Crystal	Symmetry	Case	Method	Result	experimental value
Y8P4TeSe3	Imm2, no. 44	under 0.5 GPa	PBEsol	volume 23.2 A^3/atom	-
intermetallic Ni2Au3CuSn6	P-31c, no. 163	under 12 GPa	BEEF-vdW	calculated energy band gap 0.00 eV	-
trigonal BaSi2	P-3m1, no. 164	-	r2SCAN	volume 25.5 A^3/atom	volume 25.20 Å³/atom (diffraction)
titanium niobium carbide (TiNbC)	R3m, no. 160	-	PBEsol	average DOS within approximately ±0.4 eV of the Fermi level 0.721 states/eV per atom	-
strontium zirconium oxide (Sr4Zr3O10)	I4/mmm, no. 139	uniaxial strain ε = +1% along [100]	r2SCAN	average electron effective mass 0.54 mₑ	-
ScBN2	C2/m	-	r2SCAN+rVV10	volume 9.2 A^3/atom	-
intermetallic Cu7Ag	Fm-3m, no. 225	-	PBEsol	E_f 0.06 eV atom⁻¹	-
mercury gallium oxide (Hg3Ga2O6)	R-3c, no. 167	-	r2SCAN	orientationally averaged effective hole mass (harmonic average) 2.425 mₑ	-
intermetallic TiTaFeCo	F-43m, no. 216	ε_biax = -1% in the (001) plane	PBEsol+DMFT	calculated energy band gap 0.00 eV	-
MoCoSi	F-43m	-	LDA	volume 13.5 A^3/atom	-
Al5PAs4	Imm2, no. 44	-	GFN1-xTB (tight binding)	lowest zone-centre optic mode frequency (negative when imaginary) 56.94 cm^-1	-
Ge7Si2C3	Cm, no. 8	-	MACE-MPA-0 (machine-learned potential)	G_VRH 44.44 GPa; Hill-averaged Young's modulus 120.1 GPa; Hill-averaged Poisson ratio 0.351; Vickers hardness (empirical model) 6.711 GPa; isotropic aggregate VP 6.165 km s⁻¹; isotropic aggregate VS 2.952 km s⁻¹	-